Calculated properties

According to DFT-PBEsol, Zn<sub>2</sub>CdSe<sub>3</sub> in P3m1, trigonal (remark: without LO-TO splitting) has a highest zone-center phonon of 226 cm-1.

Measurements on CsICl2 (R-3m) find a formation enthalpy of -511 kJ/mol (powder, reaction calorimetry with aqueous silver nitrate). At the PET-OMat-S (machine-learned potential) level, CsICl2 in P63/mmc shows a formation energy of -1.34 eV/atom.

At the DFT-PBEsol level, PbZrCaO<sub>5</sub> in P-1, triclinic (ε_[100] = +2.4%, uniaxial) shows an energy relative to the unstrained cell of 3.357 meV/atom and a uniaxial stress, positive in tension of 3.205 GPa.

At the PET-OMat-S (machine-learned potential) level, Co2Sn3Pb in Fmm2 shows a lowest optical phonon at the zone centre (negative if imaginary) of 86.41 cm⁻¹.

According to DFT-PBEsol, CuNa<sub>2</sub>PS<sub>4</sub> in I-42m, tetragonal has a static dielectric constant of 7.8.

In experiments on unstrained CuAlO2 (delafossite 3R, R-3m), the highest zone-centre phonon is 773 cm⁻¹ (powder, 300 K, Raman spectroscopy). At the DFT-PBEsol level, delafossite copper aluminum oxide in R-3m, rhombohedral (-2% (11-20) biaxial strain) (remark: without LO-TO splitting) shows a highest zone-center phonon of 799 cm-1.

At the PBEsol+D4 level, rock-salt zinc oxide in Fm-3m, cubic (ε_[111] = -1%, uniaxial) shows an energy relative to the unstrained cell of 0.669 meV/atom and a uniaxial stress, positive in tension of -2.220 GPa.

According to rVV10, fluorine in Fmmm, orthorhombic (under an applied pressure of 2 GPa) (remark: without LO-TO splitting) has a highest zone-center phonon of 912 cm-1.

According to DFT-HSE06, Sn<sub>2</sub>Al<sub>2</sub>Mg<sub>4</sub>CaSr in Amm2, orthorhombic has a formation energy of -0.33 eV/atom.

According to PBEsol+D3(BJ)-ATM, K<sub>2</sub>CsP in Fm-3m, cubic (remark: without LO-TO splitting) has a highest zone-center phonon of 144 cm-1.

According to DFT-PBEsol, BaSr3Pd in Pm-3m (remark: without LO-TO splitting) has a highest zone-center phonon of 132 cm-1.

According to DFT-PBEsol, HgSnCs<sub>2</sub>Br<sub>6</sub> in R-3, rhombohedral (remark: doubtful: the gap is so narrow that the bands may be crossed or inverted) has a calculated band gap of 0.09 eV.